DFT results

[DFT-HSE06] CaV2O6 in No. 12, biaxially strained by +2.4% in the (001) plane: cell volume per atom = 15.5 Å³ per atom
[SOGGA11] CuSnAgIn in Pmm2: cell volume per atom = 21.6 Å³ per atom
[DFT-PBEsol] ZrPt2S4Te2 in No. 12: cell volume per atom = 22.6 Å³ per atom
[SevenNet-l3i5 (machine-learned potential)] CaH2 in No. 225: cell volume per atom = 13.3 Å³ per atom; vs expt.: CaH2 (Pnma): volume 12.25 Å³/atom (150 K, diffraction)
[DFT-PBEsol] H4NiNBr3 in No. 173: cell volume per atom = 15.7 Å³ per atom
[DFT-PBEsol] AgIn3Sb3 in No. 107: cell volume per atom = 24.5 Å³ per atom
[PET-OMat-S (machine-learned potential)] RhIn3 in No. 136, at p = 8 GPa: cell volume per atom = 21.1 Å³ per atom
[rVV10] HfPt2Se5Te in P3m1, +1.5% biaxial strain in the (0001) plane: cell volume per atom = 24.3 Å³ per atom
[DFT-HSE06] MgZn5Se4Te2 in No. 157: cell volume per atom = 25.6 Å³ per atom
[DFT-PBEsol] Mn2AlPt in No. 123 (remark: not the ground state): cell volume per atom = 13.0 Å³ per atom
[DFT-PBEsol] FeCo3Au3 in No. 8, +3% axial strain in the [100] direction: cell volume per atom = 13.7 Å³ per atom
[MACE-MPA-0 (machine-learned potential)] LaRh2O6 in No. 162, biaxially strained by +2.4% in the (10-10) plane: cell volume per atom = 14.0 Å³ per atom